{"formula": "wolframite-type scandium orthoniobate", "sg": "P2/c", "xc": "the RPA on the bulk modulus (on r2SCAN's orbitals)", "RPA bulk modulus [GPa]": 186}
{"formula": "Ta3BC2", "sg": "Cmcm", "xc": "r2SCAN", "magnetic moment [μB per atom]": 0.00}
{"formula": "tetragonal Cd2SnSiP4", "sg": "I-4", "xc": "r2SCAN", "electronic part of the relative permittivity at the r²SCAN level": 10.04}
{"formula": "Cs2CuTaSe4", "sg": "Fddd", "case": "start: r²SCAN", "xc": "GW (G₀W₀@r2SCAN)", "computed band gap Eg [eV]": 3.20}
{"formula": "rhombohedral Sb4Te3Se3", "sg": "R3m", "xc": "HSE06", "computed smallest direct band-gap energy Eg,dir [eV]": 0.35}
{"formula": "hexagonal barium gadolinium zinc germanide BaGdZn2Ge2(0001) surface", "sg": "P63/mmc", "xc": "r2SCAN", "workfunction [eV]": 1.74}
{"formula": "TiCoBi", "sg": "F-43m", "case": "(110) surface, no spin", "xc": "PBEsol", "VBM depth below vacuum [eV]": 4.27}
{"formula": "tetragonal MnFeCo2 intermetallic", "sg": "P4/mmm", "xc": "r2SCAN", "maximum local magnetic moment [μB]": 3.12, "μ0M [T]": 2.30, "absolute spin polarisation at the Fermi level [%]": 51, "E(lowest non-FM order) − E(FM) [meV per magnetic atom]": 191}
{"formula": "monoclinic LaCoO3 (lanthanum cobalt oxide)", "sg": "C2/c", "measured": "LaCoO3 (R-3c): formation enthalpy -1232 kJ/mol (powder, 298.15 K, acid solution calorimetry)", "xc": "HSE06", "ΔEf [eV/atom]": -2.46}
{"formula": "monoclinic barium iridium oxide Ba2Ir3O8", "sg": "C2/m", "xc": "r2SCAN", "maximum local magnetic moment [μB]": 0.48, "μ0M [T]": 0.18}
{"formula": "monoclinic Ca5Si2N6", "sg": "C2/c", "xc": "derived from diffusion Monte Carlo on cohesion (with LDA's fixed nodes) and from the RPA on formation and cohesion (on r2SCAN's orbitals)", "RPA underbinding in the cohesive energy [eV/atom]": 0.24}
{"formula": "orthorhombic WOsBe intermetallic", "sg": "Pnma", "xc": "r2SCAN", "density [g/cm3]": 16.83, "energy above the convex hull of competing phases [meV/atom]": 248, "atomization energy per atom [eV/atom]": 6.62, "total DOS at the Fermi energy [per eV per atom]": 0.64}
{"formula": "omega-zirconium(11-21) surface", "sg": "P6/mmm", "measured": "Zr (α (hcp), P63/mmc): mean surface energy 1.9 J/m²", "xc": "r2SCAN", "specific surface energy [J/m²]": 1.91}
{"formula": "CaCu5-type ThNi5(30-31) surface", "xc": "r2SCAN", "specific surface energy [J/m²]": 2.15}
{"formula": "CoGa2O4", "sg": "P4122", "xc": "r2SCAN+U", "density [g/cm3]": 6.07, "energy above the convex hull of competing phases [meV/atom]": 14}
{"formula": "Li2SbS3", "sg": "P-1", "xc": "r2SCAN", "magnetic moment [μB per atom]": 0.00}
{"formula": "triclinic NdBO3 (neodymium borate)", "sg": "P-1", "xc": "r2SCAN", "remark": "4f moments left out", "magnetic moment [μB per atom]": 0.00}
{"formula": "LiMnH3", "sg": "Pmmn", "xc": "r2SCAN", "remark": "the magnetic order is undecided", "magnetic moment [μB per atom]": 0.60}
{"formula": "LiInO2", "sg": "I41/amd", "xc": "AFQMC on the volume (with the RPA's size correction)", "bulk modulus from auxiliary-field quantum Monte Carlo [GPa]": 99.6, "volume from auxiliary-field quantum Monte Carlo [Å3/atom]": 10.85, "AFQMC volume correction [%]": -0.5}
{"formula": "orthorhombic SrGe2 (strontium digermanide)", "sg": "Pnma", "xc": "r2SCAN", "ΔEf [eV/atom]": -0.56}
{"formula": "triclinic cesium nickel cobalt selenide Cs2Ni2CoSe4", "sg": "P-1", "xc": "HSE06", "computed band gap Eg [eV]": 2.06}
{"formula": "Y2Ni12Ge7", "sg": "P-6", "xc": "r2SCAN", "magnetic moment [μB per atom]": 0.00}
{"formula": "hexagonal CaPt3Al2 intermetallic", "sg": "P6/mmm", "case": "(11-21) facet", "xc": "r2SCAN", "specific surface energy [J/m²]": 1.51}
{"formula": "PbPr2Si2Se8", "sg": "Cc", "xc": "r2SCAN", "bulk elastic modulus [GPa]": 38}